{"formula": "BaAg₆Se₄", "sg": "P-6m2", "xc": "HSE06", "calculated bandgap [eV]": 0.00}
{"formula": "La₂Pt₉Al", "sg": "Cmmm", "xc": "r²SCAN", "calculated bandgap [eV]": 0.00}
{"formula": "SrZnHf₂N₄", "sg": "Cmcm", "xc": "HSE06", "calculated bandgap [eV]": 1.58}
{"formula": "La6IrO12", "sg": "R-3", "xc": "HSE06", "calculated bandgap [eV]": 2.34}
{"formula": "Rh₂VGe", "sg": "Cmcm", "xc": "r²SCAN", "calculated bandgap [eV]": 0.00}
{"formula": "IrSiTe", "sg": "P21/c", "xc": "HSE06", "calculated bandgap [eV]": 1.53}
{"formula": "Mn2HfTaO8", "sg": "Cmmm", "xc": "r2SCAN+U", "calculated bandgap [eV]": 0.00}
{"formula": "BaSr₂H₆", "sg": "Immm", "xc": "HSE06", "calculated bandgap [eV]": 1.93}
{"formula": "TlNpSnCl6", "sg": "P-31c", "xc": "HSE06", "calculated bandgap [eV]": 3.69}
{"formula": "Gd6C3Cl5", "sg": "C2/m", "xc": "r²SCAN", "calculated bandgap [eV]": 0.00}
{"formula": "K₆HBr₅", "sg": "C2/m", "xc": "HSE06", "calculated bandgap [eV]": 4.81}
{"formula": "K₄U₃NbO₁₂", "sg": "Im-3m", "xc": "HSE06", "calculated bandgap [eV]": 3.61}
{"formula": "TlSn₂(PO₄)₃", "sg": "R-3c", "xc": "HSE06", "calculated bandgap [eV]": 5.03}
{"formula": "ZrTiC", "sg": "C2/m", "xc": "r²SCAN", "calculated bandgap [eV]": 0.00}
{"formula": "Cs2AgSbCl6 double perovskite", "sg": "Fm-3m", "xc": "HSE06", "calculated bandgap [eV]": 2.15}
{"formula": "RbNa2MnH6", "sg": "P21/c", "xc": "HSE06", "calculated bandgap [eV]": 2.61}
{"formula": "Ga₂HfCl₆", "sg": "P-31m", "xc": "HSE06", "calculated bandgap [eV]": 3.78}
{"formula": "Cs₃Rb₂PuF₉", "sg": "P-3m1", "xc": "HSE06", "calculated bandgap [eV]": 3.95}
{"formula": "cobaltic fluoride", "sg": "C2/c", "xc": "HSE06", "calculated bandgap [eV]": 4.08}
{"formula": "NaPmBr₄", "sg": "P2/m", "xc": "HSE06", "remark": "4f levels left out", "calculated bandgap [eV]": 4.21}
{"formula": "TlCaCo₂Cl₈", "sg": "P-1", "xc": "HSE06", "calculated bandgap [eV]": 0.31}
{"formula": "CuAu-ordered CuInTe2", "sg": "P-4m2", "xc": "HSE06", "calculated bandgap [eV]": 0.87, "expt.": "CuInTe2 (I-42d): band gap = 1.06 eV"}
{"formula": "FePt₆Sn", "sg": "P4/mmm", "xc": "HSE06", "calculated bandgap [eV]": 0.00}
{"formula": "HfZrS", "sg": "P3m1", "xc": "HSE06", "calculated bandgap [eV]": 0.00}